Computed values

## MgAu2ZnAl (P3m1)
r2SCAN meta-GGA results
bulk modulus: 100 GPa

## Rb6ZnBr8 (R-3)
r2SCAN+rVV10 shifted to the HSE06 gap results
refractive index at long wavelengths: 1.70
electronic permittivity: 2.88
refractive index at 589 nm: 1.73
birefringence at long wavelengths: 0.001
birefringence at 589 nm: 0.001
Abbe number: 33

## LaPt2CuAl (I-4m2)
r2SCAN meta-GGA results
mean Bader charge (La): 1.67 e
mean Bader charge (Pt): -1.81 e
mean Bader charge (Cu): 0.07 e
mean Bader charge (Al): 1.87 e

## MnBr2·4H2O (P2_1/c)
HSE06 hybrid DFT results
calculated band gap: 5.0 eV

## KIn3Cl6 (P2_1/c)
r2SCAN+rVV10 shifted to the HSE06 gap results
refractive index at 589 nm (at 43° from a): 1.99
refractive index at 589 nm (at 14° from c): 2.00
refractive index at 589 nm (along b): 2.02

## ZrRuTe (F-43m)
r2SCAN shifted to the HSE06 gap results
direct absorption at 589 nm: 2.9 per μm
efficiency of an ideal solar cell 0.5 μm thick by direct absorption: 24.6 %

## Sr2MgCu (Amm2)
r2SCAN meta-GGA results
field gradient Vzz (Mg): -0.89 ×10²¹ V/m²
field gradient's asymmetry (Mg): 0.99
quadrupole coupling size (Mg): 4.27 MHz
highest NQR line (Mg): 1.13 MHz
field gradient Vzz (Cu): 1.14 ×10²¹ V/m²
field gradient's asymmetry (Cu): 0.65

## CuCrO2 (C2/m)
r2SCAN+U results
Neel temperature: 10 K
mean field temperature: 34 K
Curie Weiss temperature: -43 K
experiment: CuCrO2 (R-3m): Néel temperature 24.2 K, Curie-Weiss temperature -211 K (for Cr)

## AgAl3As2Se2 (P-4m2)
GW (G0W0 from r2SCAN) results
calculated band gap: 2.4 eV

## MgMn2Fe2(PO4)4 (Pm)
r2SCAN+U shifted to the HSE06 gap results
calculated onset above band gap: 0.65 eV
onset of direct absorption at 10 per μm: 3.38 eV
direct absorption at 589 nm: 0.051 per μm
efficiency of an ideal solar cell 0.5 μm thick by direct absorption: 10.5 %

## Ca8In2SiN4 (Ibam)
r2SCAN meta-GGA results
mean Bader basin volume (Ca): 16.1 Å³
mean Bader basin volume (In): 64.3 Å³
mean Bader basin volume (Si): 3.4 Å³
mean Bader basin volume (N): 19.5 Å³

## Ag2ICl (I-42d)
r2SCAN+rVV10 results
field gradient Vzz (Cl): 3.15 ×10²¹ V/m²
field gradient's asymmetry (Cl): 0.00
quadrupole coupling size (Cl): 6.22 MHz
highest NQR line (Cl): 3.11 MHz

## Cs2NdTbTe4 (P-3m1)
r2SCAN+rVV10 results
nearest neighbours (Tb–Te): 3.12 Å
nearest neighbours (Nd–Te): 3.18 Å
nearest neighbours (Cs–Te): 3.77 Å

## ordered BaMg2Ge0.5Si1.5 (P-4m2)
r2SCAN meta-GGA results
wavelength (dip in reflectance): 750 nm
reflectance (dip in reflectance): 34 %

## perovskite HoScO3
r2SCAN meta-GGA results
elastic constant (C11): 366 GPa
elastic constant (C12): 131 GPa
elastic constant (C13): 131 GPa
elastic constant (C22): 235 GPa
elastic constant (C23): 118 GPa
elastic constant (C33): 311 GPa

## Pd8AgSb2 (Immm)
r2SCAN meta-GGA results
permittivity at 633 nm (ε1): -8.7
permittivity at 633 nm (ε2): 19

## C10H8I2N2O2Pb (C2/c)
r2SCAN+rVV10 results
mean electron effective mass: 9.60 m_e

## Li4CrPo3O12 (P2)
r2SCAN meta-GGA results
sizes of spin moments (with spin-orbit coupling, Cr): 1.56 μB

## CsLaMgTe3 (Cmcm)
r2SCAN+rVV10 shifted to the HSE06 gap results
calculated onset above band gap: 0.16 eV
onset of direct absorption at 10 per μm: 3.08 eV
direct absorption at 589 nm: 0.00 per μm
efficiency of an ideal solar cell 0.5 μm thick by direct absorption: 8.6 %

## Pb2AsAt (R-3m)
r2SCAN+rVV10 results
nearest neighbours (Pb–As): 2.98 Å
nearest neighbours (Pb–At): 3.51 Å

## CaPt2Au4 (I4/mmm)
r2SCAN meta-GGA results
interband ε2 (0.5 eV): 42
interband ε2 (0.75 eV): 53
interband ε2 (1 eV): 41
interband ε2 (1.25 eV): 30
interband ε2 (1.5 eV): 22
interband ε2 (2 eV): 15

## Mn2CoNi2PtAl2 (P-4m2)
r2SCAN meta-GGA results
magnetisation: 1.18 T
spin polarisation at Fermi level: 23 %

## Rb2CeZn3F12 (R-3m)
HSE06 hybrid DFT results
calculated least direct gap: 2.44 eV
calculated band gap with spin-orbit coupling: 2.31 eV
calculated least direct gap with spin-orbit coupling: 2.31 eV

## Sc2Co2Ga3 (C2/m)
r2SCAN meta-GGA results
field gradient Vzz (Sc): -2.83 ×10²¹ V/m²
field gradient's asymmetry (Sc): 0.27
quadrupole coupling size (Sc): 15.0 MHz
highest NQR line (Sc): 3.20 MHz
field gradient Vzz (Co): 2.92 ×10²¹ V/m²
field gradient's asymmetry (Co): 0.90